1. rhombohedral intermetallic Nb2Mo3 [R-3m], under 4 GPa pressure: TM volume per atom 16 Å³ per atom
2. NbPd2Pt [I4/mmm]: PET-MAD-S 1.6 (machine-learned potential) volume per atom 15 Å³ per atom
3. hexagonal SrIr3B2 (strontium iridium boride) [P6/mmm]: r2SCAN+SOC volume per atom 14 Å³ per atom
4. monoclinic Mg4ZnCdS6 (magnesium zinc cadmium sulfide) [C2/m]: DFT (r2SCAN) volume per atom 18 Å³ per atom
5. orthorhombic Ni6BiSb (nickel bismuth antimonide) [Cmmm]: DFT (LDA) volume per atom 13 Å³ per atom
6. tetragonal intermetallic BaPdInAl2 [I4mm]: hybrid DFT (HSE06) volume per atom 24 Å³ per atom
7. HfZr7Si4 [Amm2]: DFT (r2SCAN) volume per atom 19 Å³ per atom
8. monoclinic Li3TaO4 (trilithium tantalate) [C2/m]: DFT (r2SCAN) volume per atom 9 Å³ per atom; vs experiment: Li3TaO4 (C2/c): volume 9.39 Å³/atom (diffraction)
9. cubic CsKGeCl6 [F-43m]: MACE-MPA-0 (machine-learned potential) volume per atom 31 Å³ per atom
10. FeCu2Ga4 [I4/mmm], -1% biaxial strain in the (100) plane: hybrid DFT (HSE06) volume per atom 14 Å³ per atom
11. Hf3Se2 [I4/mmm]: BEEF-vdW volume per atom 22 Å³ per atom
12. Hf4AuGeN2 [P-6m2]: MACE-MPA-0 (machine-learned potential) volume per atom 16 Å³ per atom